Task: estimate the SCAN result for potassium niobate (KNbO3) (P4mm).
Answer: atomic volume 13 Å3/atom
Measurements on it find a volume of 12.98 Å³/atom (diffraction).

Task: estimate the PET-OMAD-S (machine-learned potential) result for NiAs-type SnCu (P6_3/mmc) (+1.5% [0001]/[11-20] shear strain).
Answer: elastic strain energy 0.605 meV per atom and τ_shear 0.701 GPa

Q: What does r2SCAN meta-GGA give for Cd2Zn5Se7 (R3m)?
A: The lowest optical-branch frequency at the BZ center (negative for an imaginary mode) is 23.48 cm-1, the average lattice thermal conductivity at room temperature is 5.804 W m-1 K-1, the phonon thermal conductivity perpendicular to the c-axis at room temperature is 6.572 W m-1 K-1, the κ_L,c(300 K) is 4.268 W m-1 K-1 and the average κ_L at room temperature (isotopically pure) is 6.000 W m-1 K-1.

Q: What does PBEsol+SOC give for Li3UO4 (I4/mmm) (ε_[100] = +2%, uniaxial)?
A: The max. atomic spin moment m_s is 0.890 μ_B and the maximum absolute m_orb over all atomic sites is 1.179 μ_B.

Q: What does evGW@r²SCAN give for GaAl2As2Sb (I-4m2) (+2.25% uniaxial strain along [100], other dimensions held)?
A: The calculated band gap is 1.8 eV.

Task: estimate the r2SCAN meta-GGA result for lithium zinc arsenide (LiZnAs) (F-43m) (lattice fixed to that of LiZnP).
Answer: calculated band gap 1.3 eV
When unstrained LiZnAs (F-43m) is measured, the band gap is 1.51 eV.

Q: What does DFT (PBEsol) give for LaSnN (P4/nmm)?
A: The density of states N(E) averaged over approximately E_F ± 0.2 eV is 0.878 states/eV per atom, the single-crystal elastic constant C11 is 51.76 GPa, the single-crystal elastic constant C12 is 52.94 GPa, the single-crystal elastic constant C13 is 18.61 GPa, the single-crystal elastic constant C33 is 46.20 GPa and the single-crystal elastic constant C44 is 4.03 GPa.

Task: estimate the r²SCAN+D3(BJ) result for YInO3 (Pnma) (+1.6% biaxial strain in the (010) plane).
Answer: elastic strain energy 5.099 meV per atom and mean in-plane normal stress in the tension-positive convention 3.912 GPa

Task: estimate the DFT (PBEsol) result for RbIrSe2 (R-3m).
Answer: lowest optical-branch frequency at the BZ center (negative for an imaginary mode) 72.54 cm-1

Task: estimate the HSE06 hybrid DFT result for MgCdHgZnTe4 (Pm).
Answer: formation energy from the elements -0.6 eV per atom

Q: What does HSE06 hybrid DFT give for YAg2Si2 (Fmmm)?
A: The atomic volume is 18 Å3/atom.

Q: What does HSE06 hybrid DFT give for In3Al2P3As2 (R3m)?
A: The calculated minimum direct energy gap is 1.439 eV and the harmonic average of the effective mass of holes over crystal directions is 0.233 mₑ.

Q: What does r²SCAN+SOC give for MgZr3N (Pm-3m) (lattice fixed to that of MgTi3N)?
A: The calculated band gap is 0.0 eV.

Q: What does TM give for ZnMoN2 (P6_3/mmc) (biaxially strained by -0.75% in the (10-10) plane)?
A: The atomic volume is 10 Å3/atom.

Q: What does DFT (PBEsol) give for CaLiSn (I4/mmm) (lattice fixed to that of CaLiBi) (remark: without LO-TO splitting)?
A: The highest Γ-point phonon frequency is 347 cm-1.

Task: estimate the CHGNet 0.3.0+D3(BJ) (machine-learned potential) result for CuGaI4 (I-4) (pressure: 1.5 GPa).
Answer: lowest optical-branch frequency at the BZ center (negative for an imaginary mode) 39.18 cm-1